DFT results

[r2SCAN+rVV10] Al₂In₃CsTe₈ [No. 12]: formation energy = -0.58 eV/atom
[r²SCAN] Y₃H₂S₂ [No. 166]: resistivity at 300 K of a square wire 8 nm wide in r2SCAN = 31.6 μΩ cm
[r²SCAN] NbOI₂ [No. 5]: electronic permittivity = 6.21, lowest optical vibration = 54 cm⁻¹, highest vibration at Γ, with the longitudinal shift = 751 cm⁻¹, largest principal Born charge of Nb = 7.70 e, largest principal refractive index = 2.86
[G0W0 from r2SCAN (with r2SCAN's spin-orbit coupling added)] HgLiCsS₂ [No. 119]: calculated least direct gap by G0W0 with spin-orbit coupling = 2.70 eV, calculated excess of the least direct gap over the band gap by G0W0 with spin-orbit coupling = 0.00 eV
[r²SCAN] CuLaGe₂(110) surface [No. 63]: surface energy = 1.08 J/m2
[Boltzmann equation in PET-MAD, on a structure that the potential relaxed and DFT didn't] AuAg₂NaO₂ [No. 72], temperature: 300: mean lattice thermal conductivity at 300 K by the Boltzmann equation in a learned potential = 2.39 W/(m K), lattice thermal conductivity in its best direction at 300 K by the Boltzmann equation in a learned potential = 3.19 W/(m K), lattice thermal conductivity in its worst direction at 300 K by the Boltzmann equation in a learned potential = 1.77 W/(m K), ratio of the best direction's lattice thermal conductivity to the worst's at 300 K by the Boltzmann equation in a learned potential = 1.80, mean lattice thermal conductivity with one isotope of each element at 300 K by the Boltzmann equation in a learned potential = 2.40 W/(m K), mean width of the phonons, as a share of their frequency, at 300 K by the Boltzmann equation in a learned potential = 2.7 %
[r2SCAN+rVV10] RbCa4P3 [R-3m]: formation energy = -1.08 eV/atom
[HSE06+D3] In₃AsSe₂S [No. 38]: formation energy = -0.51 eV/atom
[PBEsol, from the optical spectrum] CaZnC3 [P6/mmm], wavelength: 532, thickness: 10: plasma energy of the free electrons = 4.41 eV
[r²SCAN] LuBF₆ [No. 29]: electronic permittivity = 2.04, lowest optical vibration at Γ = 27 cm⁻¹, highest vibration at Γ, with the longitudinal shift = 1177 cm⁻¹
[r2SCAN+D4 with independent particles and HSE06's gap] SbSeI [No. 62]: spread of the onset of absorption between polarisations = 0.23 eV
[r²SCAN] K5LiSb2 [P63/mmc]: volume = 40.8 Å³/atom
[r2SCAN+rVV10] orthorhombic CoTe2 [Pnnm]: volume = 22.0 Å³/atom [observed: volume = 21.60 Å³/atom (diffraction)]
[r²SCAN] AlZrNi₂ [No. 194], nonmagnetic calculation: formation energy = -0.64 eV/atom
[r²SCAN] PbAuCa₂ [No. 123]: density = 7.61 g/cm³, energy above competing phases = -3 meV/atom, cohesive energy = 3.36 eV/atom, states at Fermi level = 0.41 per eV per atom
[r2SCAN+rVV10 with independent particles and HSE06's gap, at 589 nm] CdCaPCl [No. 164]: birefringence at 589 nm, if that lies below the direct gap = 0.147, refractive index at 589 nm, if that lies below the direct gap = 2.70
[anisotropic Eliashberg theory in r2SCAN] L10 HgPd: superconducting temperature by anisotropic Eliashberg theory in r2SCAN = 0.0 K
[an optimally tuned hybrid with spin-orbit coupling] NbSe₂Br₂ [No. 12]: calculated band gap = 1.67 eV
[r²SCAN] KLi2Br3 [Cmc21]: electronic permittivity = 2.46, lowest optical vibration at Γ = 30 cm⁻¹, highest vibration at Γ, with the longitudinal shift = 365 cm⁻¹, mean frequency of the polar vibrations = 107 cm⁻¹
[r2SCAN, averaged at 300 K] KNaCdO2 [C2/c]: mean hole mass = 2.26 mₑ
[r2SCAN, for one domain at 0 K] Cr₂BiNaO₈ [No. 119]: size of the longitudinal piezoelectric coefficient d along c = 0.0 pC/N
[r2SCAN+rVV10 with independent particles and HSE06's gap] RbBr2Cl [Pnma]: electronic permittivity by independent particles = 4.06, Abbe number = 10.3, spread of the onset of absorption between polarisations = 0.20 eV, absorption coefficient at 589 nm = 0.00 per μm
[PBE] Cd₄Pt₄Ca [No. 139]: magnetic moment = 0.00 μB/atom
[a learned potential, harmonic, on a structure that the potential relaxed and DFT didn't] Cs₂GeI₃Cl [No. 36]: lowest optical phonon at Γ (negative if imaginary) by a learned potential = 28 cm⁻¹, highest phonon at Γ without the LO shift by a learned potential = 243 cm⁻¹, lowest phonon among the waves that double the cell (negative if imaginary) by a learned potential = 8 cm⁻¹, most imaginary phonon (negative, or 0 if there is none) by a learned potential = 0 cm⁻¹, top of the phonon spectrum by a learned potential = 270 cm⁻¹, mean phonon frequency by a learned potential = 75 cm⁻¹